Calculated properties

When Ti2AlN (space group P63/mmc) is calculated with r²SCAN+rVV10, the isotropic shear modulus is 132 GPa, the isotropic Young's modulus is 315 GPa, the isotropic Poisson's ratio is 0.192, the elastic constant C11 is 344 GPa, the elastic constant C12 is 73.3 GPa and the elastic constant C13 is 95.6 GPa. Experiment gives it a shear modulus of 112 GPa (ultrasonic pulse echo), a Young's modulus of 277 GPa (211 MAX phase) and a Poisson's ratio of 0.18 (MAX phase, hexagonal).
We ran MS2 on Ni2SiO4 (space group Fd-3m) and found that its lattice constant a is 8.034 Å. When it is measured, a = 8.043 Å (γ (spinel), 296 K, X-ray diffraction).
We ran r²SCANh on LiN3 (space group C2/m, No. 12) and found that its isotropic shear modulus is 16.9 GPa, its isotropic Young's modulus is 44.3 GPa, its isotropic Poisson's ratio is 0.314, its elastic constant C11 is 73.9 GPa, its elastic constant C12 is 21.3 GPa and its elastic constant C13 is 15.5 GPa.
When marcasite-type RuSb2 is calculated with optB88-vdW, the volume is 22.0 Å³/atom. In experiments on RuSb2 (Pnnm), the volume is 21.05 Å³/atom (diffraction).
We ran HSE06+D3 on Bi3(TeO6)(BO3) (space group P63, No. 173) and found that its theoretical least direct gap is 4.16 eV.
When marcasite-type FeSe2 (space group Pnnm) is calculated with r²SCAN, the isotropic shear modulus is 102 GPa, the isotropic Young's modulus is 240 GPa, the isotropic Poisson's ratio is 0.180, the elastic constant C11 is 248 GPa, the elastic constant C12 is 41.9 GPa and the elastic constant C13 is 81.3 GPa.
When B2 CsCl is calculated with revTPSS (remark: without LO-TO splitting), the highest zone-center phonon is 87 cm-1. Measurements on CsCl (Pm-3m) find a highest zone-centre phonon of 101 cm⁻¹ (film, far-infrared transmission).
When AgAuTe4 (space group P2/c) is calculated with LDA, the volume is 25.9 Å³/atom. In the lab, AgAuTe4 (P2/c) shows a volume of 27.81 Å³/atom (diffraction).
When kyawthuite (BiSbO4) (space group C2/c) is calculated with PBEsol (remark: of the electrons alone, at long wavelengths), the refractive index is 2.37 and the birefringence is 0.122.
When ThOS (space group P4/nmm, No. 129) is calculated with r²SCAN, the lattice constant c is 6.775 Å. Measurements on it find a = 3.963, c = 6.747 Å (tetragonal).
We ran OFR2 on Ni31Si12 (space group P321, No. 150) and found that its spin moment of Ni is 0.00 μB.
We ran G0W0 from r²SCAN on Bi3O4Cl (space group C2/c) (on the r2SCAN structure) and found that its theoretical band gap is 4.01 eV. In experiments on Bi3O4Cl (C2/c), the optical gap is 2.79 eV (at an unstated temperature, on a powder).